DFT results

Crystal & Space group & Functional & Result & observed \\
\hline
TiSrBaS4 & I4mm & SevenNet-l3i5 (machine-learned potential) & ΔE_f -1.76 eV per atom & - \\
SrCaPBr & R3m & DFT-PBEsol & lowest q = 0 optical phonon frequency ν_opt (minus sign if imaginary) 72.84 cm-1 & - \\
U2PN2 & P-3m1 & hybrid DFT (HSE06) & mean density of states in a window of roughly ±0.2 eV centred on E_F 0.319 states/eV per atom; spin polarization ratio near the Fermi energy 100 %; max. atomic spin moment m_s 1.293 μ_B & ordered moment = 1.7 μB (for U, 4 K, neutron diffraction) \\
Ge4SO7 & R3 & MACE-MPA-0 (machine-learned potential) & Voigt–Reuss–Hill shear modulus 64.97 GPa; Young's modulus (Voigt–Reuss–Hill average) 174.3 GPa; C11 234.8 GPa; C12 143.1 GPa; C13 143.0 GPa; C33 343.1 GPa & - \\